Within DFT (PBEsol), Zr4Nb2C3N3 (P-3m1) (+3.6% uniaxial strain along [11-20]) is found to have a mean transverse strain of -0.869 %. ordered Mg<sub>0.5</sub>Zn<sub>0.5</sub>O (P3m1, #156) (+1.5% biaxial strain in the (0001) plane) was studied in DFT (PBE), where its lattice constant a equals 3.349 Å, its lattice constant c equals 5.122 Å, its density equals 4.060 g/cm³, its mean distance to the nearest neighbour equals 2.007 Å, its shortest distance from O to its first shell of neighbours equals 2.000 Å and its longest distance from O to its first shell of neighbours equals 2.020 Å. CdPbS<sub>2</sub> (I4/mcm, #140) (at 6 GPa) was studied in SevenNet-0 (machine-learned potential), where its volume equals 21 Å³/atom. Within SevenNet-l3i5 (machine-learned potential), NiZrP (P-62m, #189) is found to have a shear modulus (Hill average) of 46.89 GPa, a Young's modulus (Hill average) of 129.2 GPa, an elastic constant C11 of 216.9 GPa, an elastic constant C12 of 162.3 GPa, an elastic constant C13 of 142.6 GPa and an elastic constant C33 of 256.0 GPa. Within PET-OMAD-S (machine-learned potential), Sn<sub>2</sub>In<sub>2</sub>Cu (I4/mmm, #139) is found to have a lowest optical phonon at the zone centre (negative if imaginary) of 18.23 cm⁻¹. Zr<sub>2</sub>CN (Imma, #74) was studied in DFT (PBE), where its volume equals 13 Å³/atom. Within DFT (PBE), SnZr<sub>2</sub>HfS<sub>8</sub> (I-4, #82) is found to have a mean electron mass of 0.52 m_e. Within MACE-MPA-0 (machine-learned potential), Al<sub>3</sub>Ta (I4/mmm, #139) (on the lattice of VAl3) is found to have a shear modulus (Hill average) of 141.6 GPa, a Young's modulus (Hill average) of 346.5 GPa, an elastic constant C11 of 309.1 GPa, an elastic constant C12 of 201.1 GPa, an elastic constant C13 of 104.8 GPa and an elastic constant C33 of 443.8 GPa. SnPd<sub>3</sub> (P-6m2, #187) (+2.4% biaxial strain in the (0001) plane) was studied in DFT-LDA, where its strain normal to the (0001) plane equals -2.550 %. SnPb<sub>4</sub>Se<sub>5</sub> (I4/mmm, #139) (+2.4% biaxial strain in the (001) plane) was studied in DFT (PBEsol), where its volume equals 29 Å³/atom. TiZrHfN<sub>3</sub> (P3m1, #156) (-1.5% biaxial strain in the (0001) plane) was studied in DFT (PBEsol), where its lattice constant a equals 3.089 Å, its lattice constant c equals 7.741 Å, its density equals 9.334 g/cm³, its mean distance to the nearest neighbour equals 2.178 Å, its shortest distance from Zr to its first shell of neighbours equals 2.244 Å and its longest distance from Zr to its first shell of neighbours equals 2.270 Å. Within rSCAN, ordered TiPtGe<sub>0.5</sub>Si<sub>0.5</sub> (R3m, #160) (+1.6% biaxial strain in the (0001) plane) is found to have a calculated band gap of 0.9 eV. CdGeAs2 (Amm2) was studied in DFT (PBE), where its volume equals 27 Å³/atom. WS2 (P63/mmc) was studied in PBE+D3(BJ), where its lowest optical phonon at the zone centre (negative if imaginary) equals 30.18 cm⁻¹ and its mean electronic relative permittivity equals 11.61. Measurements on WS2 (3R, R3m) find an electronic permittivity of 6.8 (along c, 77 K, derived from reflectance at 0.83 um, liquid-nitrogen temperature). Within DFT (PBE), Si<sub>4</sub>Ge<sub>3</sub>C (P-43m, #215) (-1.5% uniaxial strain along [111], other dimensions held) is found to have a mean distance to the nearest neighbour of 2.153 Å, a shortest distance from C to its first shell of neighbours of 2.012 Å and a longest distance from C to its first shell of neighbours of 2.026 Å. Fe2As (P4/nmm) (spins ferromagnetic) was studied in DFT (PBEsol), where its volume equals 12 Å³/atom. When Fe2As (P4/nmm) is measured, the volume is 13.10 Å³/atom (diffraction).